formula	space group	system	method	remark	result	expt.
fluorite TiO2	Fm-3m	-	r²SCAN	-	theoretical band gap 1.51 eV	TiO2 (phase not stated): band gap = 3.2 eV (pure)
cubic perovskite barium ruthenate	-	double counting: following, bands: r2scan, kelvin: 600	r2SCAN+DMFT at 600 K with no U on the anions	-	relative change in ρ at one-tenth of the assumed scattering rate 63 %	-
Zn2AuAlTe4	I-42m	-	r2SCAN+rVV10	-	ΔHf -0.42 eV atom⁻¹	-
Cu6MnTaS8	P-4m2	-	Boltzmann equation in r2SCAN	without scattering by spins	anisotropy factor κ_lat(max)/κ_lat(min) at T = 300 K from the BTE with the r2SCAN meta-GGA 1.05; κ_lat along the lowest-conductivity axis (T = 300 K, BTE, r²SCAN) 5.21 W/m-K; isotropic average of the lattice thermal conductivity tensor at 300 K (Boltzmann transport, r2SCAN meta-GGA) 5.30 W/m-K	-
L12 TiPd3	-	-	r2SCAN, from the Fermi surface	-	average Drude plasma frequency 2.63 eV	-
Ni2GeSb	P-6m2	-	PBEsol	-	volume per atom 15.2 Å³ per atom	-
Sc2Ir2GeSi	Pmc21	-	r²SCAN	-	ΔHf -1.14 eV atom⁻¹	-
Y3AgCuAuTe6	P3	temperature: 900, bands: hse06, carriers: holes, doping: 19	perturbation theory (r2SCAN)	-	electronic dielectric constant supplied to AMSET 10.6	-
Ge4SiO4Se6	I-4	-	r²SCAN	-	D_calc 3.30 g/cm³; E_coh per atom 4.22 eV atom⁻¹	-
Li2Zn2InGa5As8	Pmm2	-	r2SCAN+rVV10	-	G-modulus 44 GPa; Young's modulus 109 GPa	-
BaSn3S4	Pm	-	HSE06	-	theoretical Eg^dir 1.27 eV	-
Hf2Zr3Pt3	P63/mcm	-	r²SCAN	-	G-modulus 52 GPa; Young's modulus 141 GPa	-
Ti6PbTe	Pm-3	(221) surface	r2SCAN+rVV10	-	WF 3.76 eV	-
AgAuSiSe3	Cc	-	strained cells' stresses (r2SCAN+rVV10)	-	longitudinal modulus M passed to AMSET 57 GPa	-
Y2Mn3Fe	R-3m	(0001) surface	r²SCAN	-	E_surf 1.47 J/m^2	-
SrMg3Al2Si2O10F2	C2	-	HSE06	-	ΔHf -3.19 eV atom⁻¹	-
CdGa2SnN4	Pmn21	-	r²SCAN	-	ΔHf -0.23 eV atom⁻¹	-
CsRbInSb2	Pnma	-	DD-r2SCANH with r2SCAN's spin-orbit coupling	-	theoretical band gap 1.55 eV	-
Al3Ge	P2/c	spin-unpolarized	r²SCAN	-	ΔHf 0.13 eV atom⁻¹	-
CaBiSiS4	P4/nnc	-	r²SCAN	-	optical permittivity ε_opt 5.26; frequency of the softest optical mode at the Brillouin-zone center -14 cm-1; highest zone-centre vibrational frequency including the LO shift 527 cm-1; zero-frequency birefringence 1.82	-
ZnInON	Pca21	-	r2SCAN+rVV10	-	bulk elastic modulus 141 GPa	-
CuAlOSe	P4/nmm	-	r²SCAN	-	ΔHf -1.22 eV atom⁻¹	-
Mg2ThSiN4	P3121	-	r²SCAN	-	volume per atom 12.9 Å³ per atom	-
Cu2SiTe3	Cc	temperature: 300	Boltzmann equation in PBEsol	-	average lattice thermal conductivity at 300 K from the Boltzmann transport equation (PBEsol) 7.33 W/m-K; lowest directional κL at 300 K from the PBEsol phonon Boltzmann transport equation 7.14 W/m-K; κL,max/κL,min at 300 K from the PBEsol phonon BTE 1.08; mean frequency-normalised phonon broadening at 300 K from Boltzmann transport with the PBEsol functional 1.16 %	-
V2B	P42/mnm	-	Meep, on r2SCAN	-	wire-grid polarizer extinction ratio at 365 nm 38.5 dB; transmittance of the wire-grid polariser at a wavelength of 365 nm 65 %	-
Sr4La4Al6WSiO24	Cmmm	-	r²SCAN	-	G-modulus 128 GPa; Young's modulus 315 GPa	-
LuTe2S	Cmcm	-	r2SCAN+rVV10	-	D_calc 7.37 g/cm³; E_coh per atom 4.30 eV atom⁻¹; DOS(EF) 0.149 per eV per atom	-
lanthanum platinum borocarbide (LaPt2B2C)	I4/mmm	-	r²SCAN	-	Allen-Dynes logarithmic average frequency ωln calculated with the r2SCAN functional 21.4 meV; London magnetic penetration depth of the defect-free crystal from r2SCAN 55 nm; ξ0 (clean limit, r2SCAN) 44 nm; relative width of the superconducting gap distribution on the Fermi surface (r2SCAN functional) 96 %; λep⟨(ħω)²⟩ with the r²SCAN functional 1126 meV²	-
BaSrMgMoO6	F-43m	gap: G0W0, wavelength: 248, period: 100, width: 30, height: 150	Meep, on r2SCAN with the gap of G0W0 from r2SCAN	-	wire-grid polarizer extinction ratio at 248 nm 31.9 dB; transmittance of the wire-grid polariser at a wavelength of 248 nm 43 %	-
Cs2WO3(TeO3)	P21/m	-	HSE06	-	magnetization M 0.00 Bohr magnetons per atom	-
Ca3Hg2Se3	P4/mmm	-	Meep, on r2SCAN+rVV10	-	dense L/S contrast of the mask 98.6 %; best focus (BF) difference between two pitches on the photomask 5.7 nm	-
SrBiO2Br	Pnma	-	HSE06+D3	-	volume per atom 20.1 Å³ per atom	SrBiO2Br (Cmcm): volume = 20.88 Å³/atom (diffraction)